Computed values

crystal & symmetry & system & measured & method & result \\
\hline
aluminum monosulfide & P6$_{3}$/mmc & under 1.5 GPa & - & r²SCAN+D3(BJ) & theoretical smallest direct gap 2.650 eV \\
HgLi$_{2}$O$_{4}$Pb & I$\bar{4}$2m & - & - & HSE06 hybrid DFT & theoretical smallest direct gap 1.711 eV \\
ClCs$_{2}$I$_{3}$Zn & Immm & - & - & r2SCAN meta-GGA & theoretical smallest direct gap 2.379 eV \\
Rb$_{4}$SeTe & P4/mmm & - & - & HSE06 hybrid DFT & theoretical smallest direct gap 2.618 eV \\
AuLa$_{3}$S$_{6}$ & P$\bar{1}$ & - & - & PBE0 & theoretical smallest direct gap 2.543 eV \\
zinc-blende BP & F-43m & - & BP (F-43m): smallest direct gap 4.25 eV (film, photo- and electroreflectance) & evGW0@PBEsol & theoretical smallest direct gap 4.459 eV \\
beta-gallium(II) sulfide & P6$_{3}$/mmc & +1% strain applied along the [11$\bar{2}$0] axis & unstrained GaS (P63/mmc): smallest direct gap 2.8 eV (298 K, approximate one-photon absorption edge) & DD-PBE0 & theoretical smallest direct gap 2.757 eV \\
vacancy-ordered double perovskite rubidium hexachloropalladate & - & - & - & GGA-PBEsol & theoretical smallest direct gap 1.190 eV \\
RbRhSe$_{2}$ & R3m & - & - & rev-vdW-DF2 & theoretical smallest direct gap 0.919 eV \\
Cd$_{2}$SSe$_{3}$Zn$_{2}$ & Amm2 & - & - & GGA-PBEsol & theoretical smallest direct gap 0.775 eV \\
HgZn4STe4 & R3m & -0.5% uniaxial strain along [1-100] & - & HSE06 hybrid DFT & theoretical smallest direct gap 0.675 eV; energy difference ΔE with respect to the unstrained lattice 0.124 meV per atom; uniaxial stress σ (positive in tension) -0.282 GPa \\
Ca$_{2}$MgS$_{3}$ & Cc & - & - & HSEsol & theoretical smallest direct gap 4.432 eV \\
CuPt-ordered AlInP$_{2}$ & R3m & - & Al0.5In0.5P (alloy, F-43m): smallest direct gap 2.69 eV (film, 5 K) & evGW0@r²SCAN & theoretical smallest direct gap 2.600 eV \\
ScAlN2 & P3m1 & at 5 GPa & - & r2SCAN meta-GGA & theoretical smallest direct gap 3.623 eV \\
CdLiNaO$_{2}$ & C2/m & biaxially strained by +0.75% in the (001) plane & - & HSEsol & theoretical smallest direct gap 2.431 eV; energy difference ΔE with respect to the unstrained lattice 0.597 meV per atom; average in-plane stress (tensile positive) 1.004 GPa \\
lutetium niobate & Cmcm & - & - & HSE06 hybrid DFT & theoretical smallest direct gap 5.840 eV \\
CaH$_{6}$LuNa & P$\bar{6}$ & biaxially strained by -1.5% in the (0001) plane & - & PBEsol+SOC & theoretical smallest direct gap 3.481 eV \\
C$_{2}$HfSi & Cm & - & - & GGA-PBEsol & theoretical smallest direct gap 0.813 eV \\
Al$_{2}$CaF$_{2}$O$_{8}$Si$_{2}$Sr & C2 & biaxially strained by -0.75% in the (010) plane & - & GW (G0W0@r²SCAN) & theoretical smallest direct gap 8.267 eV \\
tetragonal zirconia & - & -1% strain applied along the [001] axis & ZrO2 (tetragonal, P42/nmc): smallest direct gap 5.87 eV (film, nanostructure, 5 nm layers in Al2O3 nanolaminate, Al2O3 absorption subtracted, optical transmission and reflection) & MS-B86bl & theoretical smallest direct gap 4.471 eV \\
thallium hexafluorophosphate & R$\bar{3}$m & - & - & mBJ & theoretical smallest direct gap 8.124 eV \\
AuCsKP & Ama2 & at the lattice parameters of RbKAuP & - & BEEF-vdW & theoretical smallest direct gap 1.200 eV \\
GaN$_{4}$ScY$_{2}$ & Pmmm & at the lattice parameters of Y$_{2}$ScInN$_{4}$ & - & r2SCAN meta-GGA & theoretical smallest direct gap 0.727 eV \\
BiCsF$_{6}$Na$_{2}$ & R3 & - & - & HSE06 hybrid DFT & theoretical smallest direct gap 6.442 eV \\